When B3N2As in Cm is calculated with mBJ, the harmonic mean of the directional hole effective masses is 0.447 m_e.

We ran r2SCAN meta-GGA on a two-dimensional (2D) nanosheet of V2Te2P and found that its ΔHf is -0.53 eV/atom.

When AuBiNCl in No. 160 is calculated with MACE-MPA-0 (machine-learned potential) (remark: doubtful: it includes the strain energy of another functional's geometry), the ΔHf is 0.40 eV/atom.

When Mn2P2O7 in No. 14 ((001) plane strained biaxially by +1.6%, remaining dimensions unchanged) is calculated with DFT-LDA (remark: not the ground state), the average electron effective mass is 2.91 m_e.

We ran optB88-vdW on the hafnium silicide HfSi in No. 221 and found that its N(EF) is 1.266 states/eV per atom.

We ran DFT (PBE) on ordered InP0.5Sb0.5 in No. 160 (at p = 3 GPa) and found that its V/N is 29.8 Å^3/atom.

When the tungsten rhenium oxide WReO6 in No. 123 is calculated with revTPSS, the electronic density of states near the Fermi level (within about 0.2 eV) is 0.169 states/eV per atom.

When Mo2PtAg intermetallic in No. 25 (under uniaxial strain of +1% in the [001] direction) is calculated with DFT (PBE), the a-axis length is 2.739 Å, the b-axis length is 4.546 Å, the c-axis lattice parameter is 5.105 Å, the calculated density is 12.92 g/cc, the average nearest-neighbour interatomic distance is 2.739 Å and the shortest Pt–neighbor distance in the first coordination shell is 2.739 Å.

We ran DFT (PBEsol) on Al2SiO5 in No. 15 and found that its E − E(P-1) is 50.22 meV atom⁻¹.

We ran DFT (PBEsol) on the tantalum niobium selenide TaNbSe5 in No. 107 (at p = 4 GPa) and found that its electronic density of states near the Fermi level (within about 0.2 eV) is 0.460 states/eV per atom.

We ran DFT (PBE) on ordered Sn0.125Ge0.125Si0.75 in No. 160 (ε_biax = +3.6% in the (0001) plane) and found that its lowest optical phonon frequency at Γ (imaginary shown as negative) is 94.37 cm⁻¹.

When CuIn intermetallic in No. 123 (Cmmm symmetry prior to relaxation) is calculated with PBE+D2, the electronic density of states near the Fermi level (within about 0.2 eV) is 0.364 states/eV per atom.

When ordered Ga0.5Al0.5As in No. 8 is calculated with r2SCAN meta-GGA (remark: doubtful: it includes the strain energy of another functional's geometry), the ΔHf is -0.53 eV/atom.

We ran r2SCAN meta-GGA on ordered GeHf0.5Zr0.5O3 in No. 99 and found that its V/N is 13.8 Å^3/atom.

We ran r2SCAN meta-GGA on the lead iron cobalt oxide Pb2FeCoO6 in No. 225 and found that its electronic density of states near the Fermi level (within about 0.2 eV) is 0.485 states/eV per atom, its spin polarization near the Fermi level is -30.96 % and its maximum local spin moment is 3.036 Bohr magnetons.

When RuCoAl2 intermetallic in No. 123 is calculated with revPBE, the electronic density of states near the Fermi level (within about 0.2 eV) is 0.542 states/eV per atom and the mean Fermi speed is 3.995 10⁵ m/s.

When antifluorite Mg2Sn in Fm-3m is calculated with DFT (PBEsol) (remark: doubtful), the electronic density of states near the Fermi level (within about 0.2 eV) is 0.081 states/eV per atom.

We ran PET-OMat-S (machine-learned potential) on Co2As in P4/nmm (remark: without LO-TO splitting) and found that its highest Γ-point phonon frequency is 319 cm⁻¹.

We ran MACE-MPA-0 (machine-learned potential) on the ruthenium aluminum boride RuAl2B6 in No. 166 and found that its single-crystal elastic constant C44 is 17.89 GPa and its Poisson's ratio from the Hill-averaged bulk and shear moduli is 0.403.

When TiSi3C4 in No. 156 is calculated with rev-vdW-DF2, the harmonic mean of the directional hole effective masses is 0.728 m_e.

When TaNb2PO10 in Pm is calculated with HSE06 hybrid DFT, the calculated VBM–CBM gap is 2.89 eV.

When the zinc gallium telluride ZnGa2Te4 in No. 40 is calculated with DFT (PBEsol) (remark: doubtful: it includes the strain energy of another functional's geometry), the energy relative to the I-4 ordering is 13.98 meV atom⁻¹.

When ordered In1.5Al0.5O3 in No. 146 (under uniaxial strain of +1.5% in the [1-100] direction) is calculated with DFT (PBEsol), the V/N is 11.6 Å^3/atom.

When Mg6WSeO12 in No. 148 is calculated with r2SCAN meta-GGA, the ΔHf is -2.48 eV/atom.

We ran RPBE on MgZnO2 in P3m1 and found that its V/N is 12.8 Å^3/atom.

When PbSiGe2 in P3m1 (-1% biaxial strain in the (11-20) plane) is calculated with MACE-MPA-0 (machine-learned potential), the strain energy per atom is 1.619 meV atom⁻¹ and the half-trace of the in-plane stress tensor (compression negative) is -0.988 GPa.

We ran PET-OMat-S (machine-learned potential) on IrNiGeSi in P21/m and found that its lowest optical phonon frequency at Γ (imaginary shown as negative) is 89.77 cm⁻¹.

Measurements on CdTe (P63mc) find a band gap of 1.47 eV (film, UV-Vis absorption). We ran mBJ on wurtzite CdTe and found that its calculated direct band gap is 1.843 eV.

We ran revPBE+D3(BJ) on the tin carbide SnC in No. 58 and found that its electronic density of states near the Fermi level (within about 0.2 eV) is 0.100 states/eV per atom.

When Fe5Co2MnNi2 in P4/mmm (-3% uniaxial strain along [100]) is calculated with DFT (PBEsol), the total magnetic moment per atom is 1.87 μB per atom.

We ran DFT (PBE) on the cesium lithium sulfide CsLiS in No. 194 and found that its ΔHf is -1.12 eV/atom.

We ran HSE06@PBE on ordered Zn0.5Hg0.5S0.5Se0.5 in No. 156 (at p = 1 GPa) and found that its calculated VBM–CBM gap is 1.23 eV.